Computed values

1. LiNiRhO$_4$ (Imma, no. 74): DFT-r2SCAN magnetization M 0.28 μ_B/atom
2. B2 LaMg: DFT-PBE near-Fermi-level density of states (DOS, window half-width ≈ 0.2 eV) 1.074 states/eV per atom, mean carrier speed at the Fermi energy 3.462 10⁵ m/s
3. ordered Zr$_{0.5}$Ti$_{0.5}$O$_2$ (P2$_1$/m, no. 11), under an applied pressure of 3 GPa: DFT-r2SCAN (remark: doubtful: the cell's symmetry or starting geometry may have kept it from a lower structure) hole conductivity effective mass (directional harmonic mean) 2.606 m_0
4. ordered Mg$_{0.5}$Cd$_{0.5}$S (R3m, no. 160): DFT-PBE softest optical mode frequency at q = 0 (negative if unstable) 36.95 1/cm, orientationally averaged electronic relative permittivity ε$_r$,∞ 4.960, orientationally averaged refractive index in the long-wavelength limit 2.227
5. body-centered cubic sodium: DFT-PBEsol mean atomic volume 35.9 Å³/atom; vs expt.: volume = 37.98 Å³/atom (78 K, diffraction)
6. Sr$_4$Hf$_3$O$_{10}$ (I4/mmm, no. 139): DFT-r2SCAN ΔE$_f$ -3.54 eV per atom
7. lithium thiophosphate (I-42m, no. 121), under an applied pressure of 2.5 GPa: PET-OMAD-S (machine-learned potential) (remark: without LO-TO splitting) highest-frequency Γ mode without LO–TO splitting 543 1/cm
8. LiBrF$_6$ (R-3, no. 148): SevenNet-l3i5 (machine-learned potential) (remark: doubtful: it relaxed to a cell whose proportions differ from the given one's by over 8%) softest optical mode frequency at q = 0 (negative if unstable) 20.45 1/cm